Benchmark for Remeika phase La3Rh4Sn13

Debye temperature: calculated: r²SCAN 285 K | lab: 173 K (polycrystal, calorimetric, T³ term of low-temperature specific heat); 234 K (cubic skutterudite-related (Remeika phase), ceramic, calorimetric, specific heat)
Band gap: calculated: r²SCAN 0.00 eV | lab: 0 eV (Pr3Rh4Sn13 type, cP40, a metal, no gap)
Volume: calculated: r²SCAN 23.59 Å³/atom | lab: 23.14 Å³/atom (diffraction)